DFT results

| Crystal | Symmetry | System | Method | Remark | Result | experiment |
|---|---|---|---|---|---|---|
| CsNaAu2 | No. 122 | - | r2SCAN | - | magnetic moment per atom 0.00 Bohr magnetons per atom | - |
| Sc5CAs3 | P63/mcm | - | r2SCAN | - | formation enthalpy -1.22 eV per atom | - |
| CoCrO(PO4) | No. 15 | double counting: following, kelvin: 600 | PBEsol+DMFT at 600 K | - | magnetic-ion contribution to the states at the poorer edge of the DMFT gap (0 if there is no gap or a wide band sets it) 51 % | - |
| RbMnCrF6 | No. 131 | - | PBE | - | magnetic moment per atom 0.89 Bohr magnetons per atom | - |
| Mn5Br12 | No. 1 | - | r²SCAN+U+rVV10 | the magnetic order is undecided | magnetic moment per atom 1.35 Bohr magnetons per atom | - |
| CaCoF4 | No. 13 | - | PBE+U | - | formation enthalpy -3.27 eV per atom | - |
| Mn3As | No. 63 | - | r2SCAN | - | calculated band gap 0.00 eV | - |
| HfZrCo4 | No. 216 | compare: unasked | RPBE | - | RPBE equilibrium volume 14.04 Å^3/atom; RPBE enthalpy of formation ΔHf at 0 K -0.315 eV per atom; largest magnetic moment on any atom in GGA-RPBE 0.82 μB | - |
| HfNi3Be2 | Imma | - | r2SCAN | - | D_calc 9.24 g cm⁻³; signed distance to the hull of all other phases (positive above) 4 meV/atom; cohesive energy per atom 5.12 eV per atom; density of states at the Fermi level 0.41 per eV per atom | - |
| LiTi2Cl6 | No. 5 | - | r²SCAN+U+rVV10 | - | calculated band gap 0.80 eV | - |
| Sr2GaRuO6 | No. 124 | - | r2SCAN | - | atomic volume 11.9 Å^3/atom | - |
| RbRu3O6 | Cmcm | - | r²SCAN+rVV10 | - | calculated band gap 0.00 eV | - |
| KN3 | No. 58 | - | PBE0 | - | atomic volume 20.2 Å^3/atom | KN3 (I4/mcm): volume 16.62 Å³/atom (diffraction) |
| Cs3LiSn4 | Pmmn | - | PBE | - | D_calc 3.99 g cm⁻³; signed distance to the hull of all other phases (positive above) -3 meV/atom; cohesive energy per atom 2.39 eV per atom | - |
| MnTiI2Cl2 | No. 15 | - | r²SCAN+U+rVV10 | - | calculated direct gap Eg^dir 1.98 eV | - |
| Fr2CdSnPo4 | No. 5 | - | r²SCAN+rVV10 | - | D_calc 6.97 g cm⁻³; signed distance to the hull of all other phases (positive above) 14 meV/atom | - |
| Mg3Zn3N4 | Pa-3 | - | HSE06 | - | formation enthalpy -0.40 eV per atom | - |
| L21 Ru2VGa | - | - | PBE | - | D_calc 9.84 g cm⁻³; signed distance to the hull of all other phases (positive above) -191 meV/atom; cohesive energy per atom 5.83 eV per atom; density of states at the Fermi level 0.19 per eV per atom | - |
| SrHf(BO3)2 | R-3c | - | r2SCAN | - | formation enthalpy -3.20 eV per atom | - |
| MnNb4N5 | No. 25 | - | r2SCAN | - | D_calc 7.77 g cm⁻³; signed distance to the hull of all other phases (positive above) 40 meV/atom; cohesive energy per atom 6.44 eV per atom; density of states at the Fermi level 0.17 per eV per atom | - |
| TlB2F7 | No. 166 | - | r2SCAN | - | r2SCAN electronic dielectric constant 1.99 | - |
| PBr2Cl | Pnma | - | r²SCAN+D4 | - | magnetic moment per atom 0.00 Bohr magnetons per atom | - |
| SrRh3Pb2 | P6mm | - | r2SCAN | - | formation enthalpy -0.32 eV per atom | - |
| NaC6 | No. 194 | compare: mixture | PBE | - | DFT-PBE atomic volume 10.90 Å^3/atom; ΔEf (PBE) 0.037 eV per atom | - |